Calculated properties

r²SCAN+D4 predicts that orthorhombic barium manganese fluoride (BaMnF4) (space group Cmc2_1) has a spin magnetic moment of Mn of 4.17 μB. In experiments on it, the ordered moment is 4.8 μB (for Mn, neutron diffraction).
r²SCAN+U gives green phase Gd211 a spin magnetic moment of Gd of 6.87 μB and a spin magnetic moment of Cu of 0.65 μB.
PBE0 gives LaPO4 (space group P21/c) an ε(0) of 12. When it is measured, the static permittivity is 10.4 (polycrystal, microwave resonance).
optB88-vdW gives monoclinic Li2ZrO3 (space group C2/c) an E_form of -3.0 eV atom⁻¹. Measurements on it find a formation enthalpy of -1760.2 kJ/mol (298.15 K).
RPBE gives Si2ON2 (space group Cmc21) an incompressibility of 133 GPa.
optB86b-vdW predicts that HgCr2S4 (space group Fd-3m) (remark: without LO-TO splitting) has a maximum zone-center phonon frequency (no LO-TO splitting) of 371 cm^-1.
r²SCANh predicts that Na2IrO3 (space group C2/m) has a spin magnetic moment of Ir of 0.47 μB. In experiments on Na2IrO3 (C2/m), the ordered moment is 0.22 μB (for Ir, zigzag order, neutron diffraction).
DFT-LDA predicts that aluminum arsenide (AlAs) (remark: of the electrons alone, at long wavelengths) has an optical index n of 3.07 and a refractive index anisotropy (Δn) of 0.000. Experimentally, it has a refractive index of 3 (at 827 nm, at about 1.5 eV).